Calculations on YScRhPt [No. 99] with HISS yield a density of electronic states g(E) within roughly 0.4 eV on either side of the Fermi level of 0.408 states/eV per atom.

Calculations on a neutral S-on-Se antisite (site 3 of 3) in Pt3TeS2Se3 [Cm] (27-atom cell) with r²SCAN yield a density of electronic states g(E) within roughly 0.4 eV on either side of the Fermi level of 0.180 states/eV per atom.

With r²SCAN, we obtain for Fe_Al in gamma-titanium aluminide (1/16 substitution) a density of electronic states g(E) within roughly 0.4 eV on either side of the Fermi level of 0.797 states/eV per atom.

With PBEsol, we obtain for Mg2ZrRh4Ge [P4/mmm] a density of electronic states g(E) within roughly 0.4 eV on either side of the Fermi level of 0.292 states/eV per atom.

With optB88-vdW, we obtain for Ti3C2Si [No. 194] a density of electronic states g(E) within roughly 0.4 eV on either side of the Fermi level of 0.302 states/eV per atom.

Calculations on neutral Va_Pd (14-fold site) in V3Pd4 [No. 191] (28-atom simulation cell) with HSE06 yield a density of electronic states g(E) within roughly 0.4 eV on either side of the Fermi level of 0.751 states/eV per atom.

With rev-vdW-DF2, we obtain for neutral Zr_Hf (site 1 of 2) in Hf2ZrTaS8 [No. 10] (24-atom simulation cell) a density of electronic states g(E) within roughly 0.4 eV on either side of the Fermi level of 0.286 states/eV per atom.

With vdW-DF3-opt2, we obtain for Ga_Sb in ZrPd2Sb [No. 194] (1/8 substitution) a density of electronic states g(E) within roughly 0.4 eV on either side of the Fermi level of 0.554 states/eV per atom.

Calculations on Ag_Ti (13-fold site) in ZrTi4Ir [No. 12] (1/24 substitution) with BEEF-vdW yield a density of electronic states g(E) within roughly 0.4 eV on either side of the Fermi level of 1.187 states/eV per atom.

With HSE06, we obtain for a neutral Fe vacancy (3-fold site) in Fe2SnBiO6 [R3] (40-atom cell) (remark: not the ground state; doubtful: the run may have ended in a false, metastable or unconverged electronic or spin state) a density of electronic states g(E) within roughly 0.4 eV on either side of the Fermi level of 0.139 states/eV per atom.

Calculations on Ge_Si (site 3 of 3) in Mn3Fe8Si5 [No. 221] (20% Ge doping) with optB86b-vdW yield a density of electronic states g(E) within roughly 0.4 eV on either side of the Fermi level of 0.684 states/eV per atom, a spin polarization P close to the Fermi level of 77.67 %, a net μ_spin per cell of 8.999 μ_B and a largest local spin magnetic moment μ_spin of 2.565 μ_B.

With r²SCAN, we obtain for Ge5Si2C9 [No. 6] a density of electronic states g(E) within roughly 0.4 eV on either side of the Fermi level of 0.136 states/eV per atom.

Calculations on Pd2CuAl4 [P4/mmm] with TM yield a density of electronic states g(E) within roughly 0.4 eV on either side of the Fermi level of 0.306 states/eV per atom.

Calculations on neutral Va_W (next to 3 Mo, 3 Ta and 2 W) in Ta4W3Mo4 [No. 12] (44-atom simulation cell) with r²SCAN yield a density of electronic states g(E) within roughly 0.4 eV on either side of the Fermi level of 0.605 states/eV per atom.

With PBEsol, we obtain for Ni_Fe in MnFeGa [No. 107] (20% Ni doping) a density of electronic states g(E) within roughly 0.4 eV on either side of the Fermi level of 0.870 states/eV per atom, a spin polarization P close to the Fermi level of 16.99 %, a net μ_spin per cell of 3.335 μ_B and a largest local spin magnetic moment μ_spin of 1.066 μ_B.

Measurements on EuCu2Ge2 (I4/mmm) find an ordered moment of 6.7 μB (polycrystal, for Eu, 5 K, neutron powder diffraction). With PBEsol, we obtain for EuCu2Ge2 [Fmmm] a density of electronic states g(E) within roughly 0.4 eV on either side of the Fermi level of 1.549 states/eV per atom, a spin polarization P close to the Fermi level of 79.80 % and a largest local spin magnetic moment μ_spin of 6.441 μ_B.